With DFT-LDA, we obtain for cubic perovskite rubidium calcium hydride (biaxially strained by +1.6% in the (001) plane) (remark: doubtful) a CBM effective mass of 0.48 m_e. Calculations on Ga2SeS in R3m (R3m ordered phase, 50% dissimilar pairs) with rev-vdW-DF2 yield a total-energy difference E − E(ordered P2/m) of 2.153 meV atom⁻¹. Calculations on LiRhSi2 in P4/nmm with r2SCAN+SOC yield an average DOS within approximately ±0.2 eV of the Fermi level of 0.254 states/eV per atom. Experiment gives AgC2N3 (Pnma) a volume of 14.53 Å³/atom (diffraction). With r2SCAN meta-GGA, we obtain for silver dicyanamide (AgC2N3) in Cmcm a volume of 14.3 Å³/atom. Calculations on Pb2MgSTeSe in Cm with DFT (PBEsol) yield a polycrystalline transverse sound velocity of 1.802 km s⁻¹ and a Debye temperature derived from elastic moduli of 200.6 K. Calculations on Hf2NbVN4 in P-1 (P-1 ordered phase, 60% dissimilar pairs) with HSEsol yield an average DOS within approximately ±0.4 eV of the Fermi level of 0.128 states/eV per atom. With PET-OMat-S (machine-learned potential), we obtain for Mn2Rh3Bi in P-3m1 a bulk modulus of 148 GPa. Calculations on SrRh2O6 in P-31m with WC yield a formation energy from the elements of -1.31 eV/atom. Calculations on Pb2HfNbO6 in P4/mmm with DFT-LDA (remark: doubtful) yield an average DOS within approximately ±0.2 eV of the Fermi level of 0.406 states/eV per atom. Calculations on Ga2Al4P5As in Cm (under biaxial strain of +3% in the (001) plane, other dimensions fixed) with mBJ yield a CBM effective mass of 0.43 m_e. Calculations on IrCuAl2 in Cmme (-2.4% axial strain in the [010] direction) with HSE06 hybrid DFT yield a volume of 13.1 Å³/atom. Calculations on PuNTe in P4/nmm (+2% biaxial strain in the (001) plane) with r2SCAN meta-GGA yield a magnetic moment per atom of 1.14 μB per atom. Calculations on RbNa2P in R3m (on the lattice of CsNa2P) with DFT (PBEsol) yield an average DOS within approximately ±0.2 eV of the Fermi level of 0.220 states/eV per atom and a mean Fermi velocity ⟨v_F⟩ of 1.347 10⁵ m/s. Calculations on Be2CdSe3 in Cc (on the lattice of Be2ZnSe3) with HSE06 hybrid DFT yield a theoretical smallest direct gap of 3.554 eV. With DFT-LDA, we obtain for MgMn2B2 in I4/mmm a formation energy from the elements of -0.16 eV/atom. Calculations on NbRuN in P4/nmm with RPA@r2SCAN yield a formation energy from the elements of -0.62 eV/atom. With HSE06 hybrid DFT, we obtain for Ti3Rh in Cmcm a frequency of the lowest Γ-point optical mode (negative values denote imaginary frequencies) of 121.5 cm^-1. Calculations on CdZnSSe in R3m (fixed MgZnSSe cell) with DFT-LDA (remark: without LO-TO splitting) yield a highest-frequency Γ mode without LO–TO splitting of 333 cm^-1. With HLE17, we obtain for CaTiCl6 in R-3 (remark: doubtful) a m_h* (harmonic average over directions) of 1.629 m_e. Calculations on Sn2As2Te5 in P3m1 (P3m1 ordered phase, 21% dissimilar pairs) with r2SCAN+rVV10 yield a volume of 29.8 Å³/atom. With HSE06 hybrid DFT, we obtain for Li6TaBiO8 in Fmm2 (-1% axial strain in the [010] direction) a theoretical smallest direct gap of 3.921 eV, a total energy per atom referenced to zero strain of 0.457 meV atom⁻¹ and a uniaxial stress (tension positive) of -1.498 GPa. Experiment gives SO2 (Aea2) at ambient pressure a volume of 18.45 Å³/atom (143 K, diffraction). With r2SCAN+D3(BJ), we obtain for sulfur dioxide (SO2) in Aea2 (under an applied pressure of 2 GPa) a volume of 15.0 Å³/atom. Calculations on Ti3VC2P2 in P-3m1 (+1.2% axial strain in the [0001] direction) with MACE-MPA-0 (machine-learned potential) yield a total energy per atom referenced to zero strain of 1.232 meV atom⁻¹ and a uniaxial stress (tension positive) of 2.756 GPa. With r2SCAN+D3(BJ), we obtain for Pt3SeS3Te2 in P3m1 (P3m1 order with 17% unlike pairs) a formation energy from the elements of -0.41 eV/atom.